Computed values

tetragonal calcium titanium oxide Ca3Ti2O7 (I4/mmm) by optB86b-vdW+U => calculated band-gap energy 2.32 eV; vs lab value: Ca3Ti2O7 (Cmc21): band gap 3.94 eV (single crystal, 300 K, optical absorption)